Computed values

CuGeHf$_{2}$, (010) slab, thickness t ≈ 8 Å (ordered-cell indices), Au substitution at the outermost Cu sites | DFT (PBEsol) | work function φ: 4.20 eV
GeTaTi (I4/mmm, tetragonal), (001)-oriented surface, 14.1 Å thick layer | MGGAC | electronic density of states near the Fermi level (within about 0.2 eV): 0.574 states/eV per atom
AlIn$_{2}$PdRh$_{2}$Zr$_{3}$ (Amm2, orthorhombic) | DFT (PBEsol) | ΔH$_{f}$: -0.75 eV/atom
CdZnSe2 (R3m), (11-20) surface, 6.2 Å film | DFT (r2SCAN) | ionization energy: 5.93 eV
Sc5SiS5 (C2/m) | DFT (LDA) | electronic density of states near the Fermi level (within about 0.4 eV): 0.228 states/eV per atom
GaIn$_{2}$Sb$_{3}$ (P-4m2, tetragonal) | DFT (r2SCAN) | atomic volume: 33.1 Å3/atom
Pd$_{3}$Se (Cmcm, orthorhombic) | r2SCAN+SOC | calculated energy band gap: 0.00 eV
CoNi$_{3}$ (P-6m2, hexagonal), (11-20)-oriented surface, 6.1 Å thick layer | HSEsol (remark: doubtful: the cells may be in different spin or electronic states, so their differences needn't come from the stated change) | electronic density of states near the Fermi level (within about 0.2 eV): 0.147 states/eV per atom | electron spin polarization in an energy window around E$_{F}$: 19.23 % | highest spin moment of any atom: 2.095 μB
AcCs$_{2}$LaS$_{4}$ (P2/m, monoclinic), Vac$_{Ac}^{0}$ defect, 32-atom host supercell | HLE17 | calculated largest eigenvalue gap in the neighborhood of the Fermi level: 1.332 eV | calculated highest occupied to lowest unoccupied eigenvalue gap: 0.188 eV
CaMoO$_{4}$ (I4$_{1}$/amd, tetragonal) | hybrid DFT (HSE06) | atomic volume: 15.0 Å3/atom [experiment: CaMoO4 (I41/a): volume 12.99 Å³/atom (298 K, diffraction)]
NbTe$_{2}$ (P6$_{3}$/mmc, hexagonal) | rVV10 | atomic volume: 27.7 Å3/atom [experiment: NbTe2 (C2/m): volume 26.20 Å³/atom (diffraction)]
Pb$_{7}$S$_{5}$Se$_{2}$ (P-1, triclinic), Vac$_{Pb}^{0}$ defect (site 2 of 4), 28-atom host supercell | DFT (r2SCAN) | average nearest-neighbor outward relaxation at the defect site: 0.131 Å | maximum change in position of a host atom: 0.161 Å
rhombohedral perovskite KNbO$_{3}$ | DD-RSH-CAM | calculated largest eigenvalue gap in the neighborhood of the Fermi level: 4.701 eV | calculated highest occupied to lowest unoccupied eigenvalue gap: 4.701 eV
In$_{2}$LaMg$_{6}$ (P4/mmm, tetragonal), Cd$_{In}$ defect, 1-in-8 replacement | DFT (r2SCAN) | ΔE$_{sub}$: 0.31 eV
HfN$_{4}$NbVZr (P1, triclinic) | DFT (r2SCAN) | density: 8.864 g/cm^3 | nearest-neighbor distance averaged over all atoms: 2.124 Å | cell parameter a: 5.396 Å | b-axis lattice constant: 6.268 Å | unit-cell edge length c: 6.359 Å | average distance from Hf to its 6 nearest neighbors: 2.206 Å
NbPtRu$_{2}$ (P4/mmm, tetragonal), Ta$_{Nb}$ defect, 1-in-8 replacement | WC (remark: doubtful: it includes the strain energy of another functional's geometry) | ΔE$_{sub}$: -0.22 eV
ordered Mg$_{0.5}$Hg$_{0.5}$S (Pmc2$_{1}$, orthorhombic), (010)-oriented surface, 14.0 Å thick layer | HSEsol | calculated lowest direct bandgap: 2.345 eV
Fe$_{8}$GaNbTa$_{2}$ (P3m1, trigonal), Vac$_{Fe}^{0}$ defect (site 4 of 4), pure-element reservoirs, 36-atom supercell | DFT (PBEsol) (remark: doubtful: the cells may be in different spin or electronic states, so their differences needn't come from the stated change) | E$_{form}$: 1.53 eV
211 MAX phase AlCTa$_{2}$, Be$_{Al}$ defect, 12.5% Be substitution | hybrid DFT (HSE06) | electronic density of states near the Fermi level (within about 0.4 eV): 0.251 states/eV per atom
In3Ga2Al2P7 (R3m), neutral P vacancy (site 5 of 7), 42-atom cell | AM05 (remark: doubtful) | net spin magnetisation per cell: 0.303 μB | highest spin moment of any atom: 0.038 μB
FeMnSn$_{4}$ (I422, tetragonal), (100)-oriented surface, 12.9 Å thick layer | HISS | net spin moment: 0.98 μB/atom
CdGeK$_{2}$S$_{4}$ (I-42m, tetragonal) | SCAN (remark: doubtful: it includes the strain energy of another functional's geometry) | ΔH$_{f}$: -1.04 eV/atom
InTiZr$_{2}$ (P4/mmm, tetragonal), Vac$_{In}^{0}$ defect, 32-atom host supercell | DFT (r2SCAN) | average nearest-neighbor outward relaxation at the defect site: -0.007 Å | maximum change in position of a host atom: 0.060 Å
ordered Sn$_{0.5}$Ge$_{0.1}$Si$_{0.4}$ (Cm, monoclinic), Ge$_{i}^{0}$ defect, pure-element reservoirs, 30-atom supercell | hybrid DFT (HSE06) (remark: doubtful: it includes the strain energy of another functional's geometry) | E$_{form}$: 3.50 eV
NiSi (Pmmn, orthorhombic), (100)-oriented surface, 5.9 Å thick layer | DFT (LDA) (remark: doubtful: it includes the strain energy of another functional's geometry) | E$_{surf}$: 2.08 J/m^2
CuScSe$_{2}$ (P3m1, trigonal), (11-20)-oriented surface, 3.9 Å thick layer | DFT (PBEsol) | E$_{vac}$ − E$_{CBM}$: 3.90 eV
ordered MoS$_{0.5}$Te$_{1.5}$ (C2/m, monoclinic), 2D sheet, 2-layer-thick film | HLE17 | ionization energy: 5.56 eV
β-Al$_{9}$Mn$_{3}$Si, Mg$_{Mn}$ defect, 1-in-6 replacement | DFT (PBEsol) (remark: doubtful: the moment doesn't fit the electron count, so bands are partly filled on this k-mesh) | calculated highest occupied to lowest unoccupied eigenvalue gap: 0.000 eV
Bi2O2BrI, 2D sheet | HSEsol (remark: doubtful) | E$_{vac}$ − E$_{CBM}$: 4.90 eV
LaAl3O6 (C2/c), (001) surface, 10.9 Å film | r2SCAN+D3(BJ)-ATM | E$_{vac}$ − E$_{CBM}$: 1.93 eV
PtTe (R-3m), Sn substituting for Pt, 25% Sn | rVV10 | electronic density of states near the Fermi level (within about 0.4 eV): 0.625 states/eV per atom
Ag$_{2}$AuPt (Pmm2, orthorhombic), (110)-oriented surface, 4.6 Å thick layer | hybrid DFT (HSE06) (remark: doubtful: the k-mesh, or the interpolation on it, may be too coarse) | work function φ: 5.16 eV